DFT results

Within HSE06, TaTi5Rh2 (P-4m2, #115) is found to have a theoretical energy gap of 0.00 eV. ScY2LuO6 (P3m1) was studied in MACE-MPA-0 (machine-learned potential), where its elastic constant C11 equals 246.8 GPa, its elastic constant C12 equals 145.3 GPa, its elastic constant C13 equals 101.0 GPa, its elastic constant C33 equals 184.0 GPa and its elastic constant C44 equals 79.17 GPa. Within PBEsol, Ti4C5 (I4/m, #87) (remark: without LO-TO splitting) is found to have a highest phonon wavenumber at q = 0 (without LO–TO splitting) of 615 cm-1. Within HSE06, Co4Al3Ge (P4/mmm, #123) (remark: doubtful) is found to have a lowest zone-centre optic mode frequency (negative when imaginary) of 100.2 cm-1. B2 MgSc was studied in r2SCAN, where its average volume per atom equals 23.3 Å³ per atom. Ba2AlBiO6 (Fm-3m, #225) was studied in r2SCAN, where its lowest zone-centre optic mode frequency (negative when imaginary) equals 108.0 cm-1. When HgTe (F-43m) is measured, the volume is 34.01 Å³/atom (diffraction). Within r2SCAN+rVV10, HgTe (F-43m) is found to have an average volume per atom of 35.0 Å³ per atom. Within SevenNet-0 (machine-learned potential), La2NiAg (P4/mmm, #123) is found to have an average volume per atom of 24.6 Å³ per atom. Within HISS+SOC, Pb3Si5 (R3m) is found to have a theoretical energy gap of 0.00 eV. rubidium dichloroiodate (RbICl2) (P6_3/mmc, #194) (at the lattice parameters of KICl2) was studied in HSE06, where its theoretical energy gap equals 3.35 eV. Within PBEsol, Ca4AsBiO (I4mm, #107) is found to have a m_e* of 0.23 m0. Within rVV10, K2MoBr6 (R-3, #148) is found to have a theoretical energy gap of 0.00 eV. Within r2SCAN, Sc2AlN3 (Pmmm) is found to have a hole conductivity effective mass (directional harmonic mean) of 0.355 m0. Within PBEsol, MgZnIn (F-43m) is found to have a Debye temperature from elastic constants of 273.4 K. Within PBEsol, Zr2BC (Amm2, #38) is found to have a formation enthalpy of -0.55 eV atom⁻¹. Within rVV10, TeCl3 (Cm, #8) is found to have an average volume per atom of 29.4 Å³ per atom. Sn2Si2Ge (R3m, #160) (-0.8% uniaxial deformation along [0001]) was studied in HSE06, where its E(ε) − E(0) equals 0.707 meV/atom and its uniaxial normal stress (compression negative) equals -1.060 GPa. Within PBEsol, HfTi2PtAu2Al3 (Amm2) (remark: doubtful) is found to have an electrical resistivity at 300 K of 74.3 μΩ-cm. Sr2PtCu (R3m, #160) was studied in r2SCAN, where its formation enthalpy equals -0.52 eV atom⁻¹. Within PBEsol, Be2Zn2Se3S (Cm, #8) is found to have a theoretical energy gap of 2.42 eV. Within r2SCAN, Sn3Pb2Si3 (Amm2, #38) (at 2 GPa) (remark: without LO-TO splitting) is found to have a highest phonon wavenumber at q = 0 (without LO–TO splitting) of 407 cm-1. Within HSE06, Cu2Tl2STe3 (C2, #5) is found to have an average volume per atom of 29.0 Å³ per atom. Within MACE-MPA-0 (machine-learned potential), Sc3Pd2Au (P4/mmm, #123) is found to have an average volume per atom of 18.7 Å³ per atom. Within PET-OMat-S (machine-learned potential), Ta5NbC4 (P4/m, #83) is found to have a VRH shear modulus G of 109.7 GPa, an isotropic Young's modulus in the Voigt–Reuss–Hill (VRH) scheme of 289.3 GPa, a highest Γ-point phonon frequency of the simulation cell of 538.1 cm-1, a ΔE_mix vs. P4/mbm Nb3C2 and P4/mbm Ta3C2 of 1.378 meV/atom, a Voigt-Reuss-Hill Poisson ratio ν_VRH of 0.319 and a longitudinal sound speed in the polycrystalline material of 5.394 km s⁻¹. Within r2SCAN, Ti3Pt3Ge2Si (P3m1, #156) is found to have a lowest zone-centre optic mode frequency (negative when imaginary) of 73.33 cm-1, an orientation-averaged phonon thermal conductivity at 300 K of 20.96 W m⁻¹ K⁻¹, a κ_lat ⊥ c at 300 K of 21.36 W m⁻¹ K⁻¹, a κ_L along the c axis at 300 K of 20.14 W m⁻¹ K⁻¹ and a lattice thermal conductivity (κ_xx + κ_yy + κ_zz)/3 at 300 K with one isotope per element of 21.38 W m⁻¹ K⁻¹. MgAgF4 (I4/mcm, #140) was studied in PBEsol, where its electronic DOS in a window of about ±0.4 eV centered on the Fermi energy equals 0.407 states/eV per atom. Within r2SCAN+rVV10, MgInAlO4 (R3m, #160) is found to have a hole conductivity effective mass (directional harmonic mean) of 2.516 m0. Within r2SCAN+D3(BJ), TiSe2Br2 (C2/m) (on the lattice of ZrSe2Br2) (remark: without LO-TO splitting) is found to have a highest phonon wavenumber at q = 0 (without LO–TO splitting) of 339 cm-1. Mg4NiGa (I422) was studied in AM05, where its electronic DOS in a window of about ±0.2 eV centered on the Fermi energy equals 0.384 states/eV per atom. BeCdSn2SbAs3 (Cm, #8) (-3.6% biaxial (001) strain at constant perpendicular cell length) was studied in HISS, where its theoretical energy gap equals 0.55 eV. Within r2SCAN, Sc5SbAs4 (Immm, #71) is found to have an average volume per atom of 21.5 Å³ per atom. SrSnC (P4/nmm, #129) (at the lattice parameters of SrSnN) was studied in r2SCAN, where its electrical resistivity at 300 K equals 32.4 μΩ-cm.